First-principles data

According to BLYP, Ag3In (space group #139) has a volume of 20.7 Å^3/atom. Experimentally, Ag3In (Pm-3m) has a volume of 17.79 Å³/atom (diffraction).

At the MACE-MPA-0 (machine-learned potential) level, InBAl2N4 (space group #156) shows a volume of 10.7 Å^3/atom.

According to r2SCAN, Pd2PtC2 (space group C2) (-4.5% biaxial strain in the (010) plane) has a volume of 12.2 Å^3/atom.

According to PBEsol, Ru4Co (space group #71) has a volume of 12.7 Å^3/atom.

At the PBEsol level, Ag2Cu5 (space group #139) (started as Immm) shows a volume of 12.9 Å^3/atom.

According to r2SCAN, CoPt4Ni3Si4 (space group #6) has a volume of 12.7 Å^3/atom.

According to MACE-MPA-0 (machine-learned potential), cubic perovskite BaFeO3 (+1.2% uniaxial strain along [001]) has a volume of 13.1 Å^3/atom. In experiments on unstrained BaFeO3 (R3m), the volume is 13.08 Å³/atom (293 K, diffraction).

At the BEEF-vdW level, MnPtCu2 (space group #123) (at 2.5 GPa) shows a volume of 13.7 Å^3/atom.

At the PBEsol level, Mn3AgAl4 (space group #47) shows a volume of 13.1 Å^3/atom.

At the PBEsol level, MnNi2Co3 (space group C2/m) shows a volume of 10.5 Å^3/atom.

According to PET-OMAD-S+D3(BJ) (machine-learned potential), Ru2GeSi (space group P21) (-1.2% biaxial strain in the (010) plane) has a volume of 12.9 Å^3/atom.

At the PBEsol level, Ag3Au5Al6 (space group #38) shows a volume of 16.2 Å^3/atom.

According to MACE-MPA-0 (machine-learned potential), CaCdOS (space group #186) has a volume of 20.1 Å^3/atom.

According to r2SCAN, Nb3Si5C8 (space group #156) has a volume of 11.8 Å^3/atom.

According to r2SCAN+D3(BJ), ScOCl (scandium oxychloride) (space group #12) has a volume of 17.9 Å^3/atom.

At the r2SCAN level, MoPt3 (space group Pm-3m) (-1.5% biaxial strain in the (001) plane) (remark: doubtful) shows a volume of 15.3 Å^3/atom.